Simulation summary

formula; space group; system; theory; calculated band-gap energy [eV]; experiment
AgAlSe2; P-4m2; -1.2% biaxial strain in the (001) plane; M06-SX; 2.1; unstrained AgAlSe2 (I-42d): band gap = 2.7 eV (powder, diffuse reflectance)
AlCu₂Y₃; P4/mmm; -; DFT-PBEsol; 0.0; -
Al₂GaZn₂; I4/mmm; -; r2SCAN+SOC; 0.0; -
chalcopyrite GaCuSe₂; -; -1.6% uniaxial strain along [100]; DD-RSH-CAM; 1.8; unstrained GaCuSe2 (chalcopyrite, I-42d): band gap = 1.72 eV
Mo₄S₃Se₂Te₃; P3m1; -; hybrid DFT (HSE06); 0.4; -
B₂AsBi; P4̄m2; -; DFT-PBEsol; 0.2; -
Ti₂Sc₂SiGe; Imma; -; r2SCAN+SOC; 0.0; -
ZnCd₃S₃Te; Pm; -1% biaxial strain in the (010) plane; hybrid DFT (HSE06); 1.8; -
AlN; P42/mnm; -; hybrid DFT (HSE06); 5.2; AlN (wurtzite, P63mc): band gap = 6.2 eV (300 K, direct)
TiAg₂SeTe₂; Cmc2₁; -; r2SCAN+SOC; 0.3; -
TaW2Mo; Immm; at 8 GPa; DFT (LDA); 0.0; -
AlGa₃SbAs₃; Pm; -; HISS; 1.2; -